First-principles data

rhombohedral ordered Zr0.2Ti0.8N (R-3m, rhombohedral); DFT-r2SCAN; computed bandgap 0.00 eV
orthorhombic cadmium zinc sulfide CdZn2S3 (Imm2, orthorhombic), biaxial ε∥ = +0.5%, (100) plane; HSE06@PBE; computed bandgap 2.51 eV
c-BP; DFT (LDA); computed bandgap 1.18 eV; vs lab value: band gap = 2.0 eV (300 K)
vacancy-ordered double perovskite PbCs2Cl6, pressure: 6 GPa; DFT-HSE06; computed bandgap 1.95 eV
Cd2SeTe (P-4m2); DFT-PBE; computed bandgap 0.52 eV
ZrTaSi2 (Pmmn); rSCAN; computed bandgap 0.00 eV
wurtzite AlN (P6_3mc, hexagonal); revPBE; computed bandgap 4.11 eV; vs lab value: band gap = 6.2 eV (adamantine, 300 K)
tetragonal strontium zirconium ruthenium oxide Sr2ZrRuO6 (I4/m, tetragonal), biaxial ε∥ = +4.5%, (001) plane; DFT-r2SCAN; computed bandgap 0.00 eV
monoclinic yttrium scandium aluminum nitride YSc2AlN4 (Cm, monoclinic), Cm ordering, 54% unlike pairs; rev-vdW-DF2; computed bandgap 0.35 eV
cubic ordered VNiSn0.25Si0.75 (P-43m, cubic), -2.4% [111] uniaxial strain, lateral dimensions fixed; DFT-PBE; computed bandgap 0.00 eV
rhombohedral LaY intermetallic (R-3m, rhombohedral), pressure: 4 GPa; DFT-PBE; computed bandgap 0.00 eV; vs lab value: LaY (phase not stated) at ambient pressure: band gap = 0 eV (a metal, no gap)
orthorhombic Sn2CO6 (C222, orthorhombic); PBE0@PBE; computed bandgap 4.27 eV
Ga3AlAs4 (P3m1); GW (G₀W₀@PBE); computed bandgap 1.41 eV; vs lab value: Ga0.75Al0.25As (alloy, F-43m): band gap = 1.81 eV (film, 300 K, direct, reflectivity)
monoclinic indium gallium aluminum antimonide In4GaAlSb6 (Cm, monoclinic), +2% [100] uniaxial strain; DFT-PBEsol; computed bandgap 0.00 eV
YGe2SbTe5 (P3m1); HSE06@PBE; computed bandgap 0.75 eV
rhombohedral ordered Ga1.5Al0.5S3 (R3, rhombohedral); HSE06@PBE; computed bandgap 2.07 eV
NaAgO (P-43m); DFT-PBEsol; computed bandgap 0.00 eV
marcasite-type NiAs2; SCAN; computed bandgap 0.00 eV; vs lab value: band gap = 0.05 eV (β, rammelsbergite, marcasite type, ceramic, approximate thermal gap from 400-500 K data, sintered sample, resistivity versus temperature)
zinc-blende SiC, +3% biaxial (001) strain at constant perpendicular cell length; B3LYP; computed bandgap 2.79 eV; vs lab value: unstrained SiC (3C, F-43m): band gap = 2.36 eV (300 K)
trigonal indium gallium aluminum phosphide InGaAlP3 (P3m1, trigonal); DFT (LDA); computed bandgap 1.03 eV
W4S5Se3 (P3m1); PBE0; computed bandgap 1.65 eV
NaBaTiBiO6 (F-43m); HSE03; computed bandgap 1.98 eV
orthorhombic ordered Al0.5Ga0.5As0.5P0.5 (Pmm2, orthorhombic), biaxial ε∥ = -1.2%, (010) plane; HSE06@PBE; computed bandgap 1.98 eV
orthorhombic ZnSb, -1% [100] uniaxial strain; DFT-HSE06; computed bandgap 0.63 eV; vs lab value: unstrained ZnSb (Pbca): band gap = 0.5 eV